[r²SCAN] Ti8CN4 [P-4m2], (001) surface: surface energy σ = 1.94 J/m²
[r²SCAN] hafnium lead boride (Hf₅Pb₃B) [#193]: E_f = -0.35 eV/atom
[r2SCAN+rVV10] ordered MoSe₀.₅S₁.₅ [#187]: calculated bandgap energy = 0.86 eV; vs experiment: MoSe0.5S1.5 (alloy, P63/mmc): optical gap = 1.79 eV (1 layer, photoluminescence)
[r²SCAN] Fe5Ge2 [R-3m]: ρ = 8.12 g cm⁻³, ΔE vs. competing phases = 81 meV atom⁻¹, atomization energy per atom = 4.43 eV/atom, electronic density of states at the Fermi level N(EF) = 0.47 per eV per atom
[a search for surface states (r2SCAN+rVV10)] ordered ZnTe₀.₈₇₅S₀.₁₂₅ [#216]: calculated extent of unoccupied surface states into the band gap = 0.00 eV, calculated extent of occupied surface states into the band gap = 0.00 eV, calculated energy range of the band gap covered by surface states = 0.00 eV
[r²SCAN] lithium zinc gallium sulfide (LiZn₂GaS₄) [#121], (102) face: r2SCAN-calculated energy of nondissociative adsorption of H₂ = -0.09 eV
[r²SCAN] aluminum silicide (Al₅Si) [#65]: E_f = 0.10 eV/atom
[r²SCAN] α-hafnium, (10-12) face: workfunction = 3.64 eV; vs experiment: Hf (P63/mmc): work function = 3.65 eV (polycrystal, preferred literature value)
[r2SCAN, against HSE06's band edges] B-niobium pentoxide, point defect Ruᵢ: deepest defect transition level, from the nearer of the VBM and CBM = 2.01 eV
[r²SCAN] Li₂HgSiO₄ [#31]: ρ = 5.70 g cm⁻³, ΔE vs. competing phases = 13 meV atom⁻¹, atomization energy per atom = 4.59 eV/atom
[r²SCAN] hafnium oxide (HfO₂) [#137]: ρ = 10.50 g cm⁻³, atomization energy per atom = 7.77 eV/atom; vs experiment: HfO2 (phase not stated): density = 10.1 g/cm³, cohesive energy = 7.815 eV per atom (heats of formation)
[r2SCANh] ordered Cd₀.₀₆₂₅Zn₀.₉₃₇₅TiO₃ [#146]: E_f = -2.65 eV/atom